Calculated properties

When GeSe2 in No. 164 is calculated with r²SCAN, the maximum zone-centre phonon frequency ω_max of the modelled cell is 295.9 cm^-1.
We ran rVV10 on TiZr2Se4S2 in No. 12 and found that its cell volume per atom is 24.0 Å³/atom.
When Zr3Pb in P63/mmc is calculated with HSE, the ΔEf is -0.21 eV per atom.
We ran HSE on Ga2YLa in No. 123 and found that its ΔEf is -0.66 eV per atom.
We ran WC on Au and found that its electronic DOS in a window of about ±0.2 eV centered on the Fermi energy is 0.291 states/eV per atom and its ⟨vF⟩ is 13.20 10⁵ m/s.
We ran PBEsol on HSE06 bands + spin-orbit coupling on Al2ScYN4 in No. 10 (biaxial ε∥ = +2.4%, (001) plane) and found that its μn (directional avg., T = 300 K) is 267.5 cm²/Vs, its mean electron mobility in the plane of strain at 300 K is 267.5 cm²/Vs, its electron drift mobility at 300 K, perpendicular to the strain plane is 267.5 cm²/Vs, its directionally averaged hole mobility at 300 K is 177.1 cm²/Vs, its average μh in the strain plane at 300 K is 155.2 cm²/Vs and its hole mobility perpendicular to the strained plane at 300 K is 220.9 cm²/Vs.
We ran MS0 on Cd3PdIr2 in No. 65 and found that its electronic DOS in a window of about ±0.2 eV centered on the Fermi energy is 0.540 states/eV per atom.
We ran r²SCAN on AlAu2Mg in No. 123 and found that its unit cell dimension a is 4.455 Å, its unit-cell parameter c is 3.343 Å, its density is 11.14 g/cm3 and its mean nearest-neighbour distance is 2.785 Å.
When V3S5Se in No. 8 is calculated with optB88-vdW (remark: doubtful: it includes the strain energy of another functional's geometry), the ΔEf is -1.09 eV per atom.
When rocksaline MoMgN2 is calculated with r²SCAN+SOC, the cell volume per atom is 9.6 Å³/atom. Experiment gives it a volume of 9.68 Å³/atom (298 K, diffraction).
We ran HSE on Rb2Li2CaZnSe4 in C222 (+3.38% shear strain between [010] and [001]) and found that its theoretical Eg (direct) is 3.312 eV.
When Rh3Nb2Mg in No. 123 is calculated with mBEEF (remark: doubtful: the average over energy may be far from the value at the Fermi level itself, and can even change the other way), the electronic DOS in a window of about ±0.2 eV centered on the Fermi energy is 0.823 states/eV per atom.
We ran r²SCAN+D3(BJ)-ATM on VK2I3F in No. 71 and found that its net magnetization is 0.43 Bohr magnetons per atom.
We ran r²SCAN+SOC on HfZrGe2O8 in No. 71 (under 5 GPa) and found that its cell volume per atom is 10.8 Å³/atom.
We ran PET-MAD-S 1.6 (machine-learned potential) on BaMg2P2 in I4/mmm and found that its cell volume per atom is 24.2 Å³/atom.
When LaCoH6 in R-3m is calculated with r²SCAN (remark: without LO-TO splitting), the highest Γ-point phonon frequency is 1975 cm^-1.
When Ge3Si in No. 51 (under biaxial strain of +3% in the (010) plane, other dimensions fixed) is calculated with r²SCAN (remark: doubtful: the gap is so narrow that the bands may be crossed or inverted), the theoretical electronic band gap is 0.07 eV.
We ran HSE on RePd2PtO6 in Cmmm (remark: doubtful: it relaxed to a cell whose proportions differ from the given one's by over 8%; without LO-TO splitting) and found that its highest Γ-point phonon frequency is 648 cm^-1.
When Be2HgZnSe4 in Cm is calculated with MACE-MPA-0 (machine-learned potential), the ΔEf is -0.54 eV per atom.
When Ni6TiHf in No. 187 is calculated with GGA-PBEsol, the room-temperature resistivity is 21.7 μΩ cm.
We ran HSE on Cu4PtTa in No. 216 and found that its electronic DOS in a window of about ±0.2 eV centered on the Fermi energy is 0.382 states/eV per atom.
We ran GGA-PBEsol on Ga2O3 in R-3 (at 9 GPa) and found that its theoretical electronic band gap is 3.10 eV. Experiment gives Ga2O3 (C2/m) at ambient pressure a band gap of 4.66 eV.
When PbCd2S3 in Imm2 is calculated with GGA-PBEsol (remark: without LO-TO splitting), the highest Γ-point phonon frequency is 285 cm^-1.
When MoN2F4 in P-1 is calculated with r²SCAN+rVV10 (remark: without LO-TO splitting), the highest Γ-point phonon frequency is 2415 cm^-1.
When Sc2SSe2 in No. 71 (biaxial ε∥ = +3%, (001) plane) is calculated with HSE, the theoretical electronic band gap is 1.56 eV.
We ran r²SCAN+rVV10 on WHfSe2Te2 in No. 156 (in the unit cell of VWSe2Te2) and found that its mean nearest-neighbour distance is 2.645 Å and its mean Hf-site bond distance (CN = 6) is 2.735 Å.
When Ru2MoSi in No. 123 is calculated with SCAN+rVV10, the ΔEf is -0.44 eV per atom.
We ran rVV10 on Bi2OSeCl2 in No. 8 and found that its cell volume per atom is 25.4 Å³/atom.
We ran HSE on AgCd5 in No. 187 (in the unit cell of Au5Ag) and found that its theoretical electronic band gap is 0.00 eV.
We ran GGA-PBEsol on Mg3ZnO4 in Cmmm and found that its ΔEf is -2.43 eV per atom.
When CuSe in No. 59 is calculated with rVV10, the lowest zone-center optical phonon frequency (negative if imaginary) is 42.64 cm^-1.
When GaNi4La in No. 65 is calculated with HSE, the elastic-constant Debye temperature TD is 356.0 K.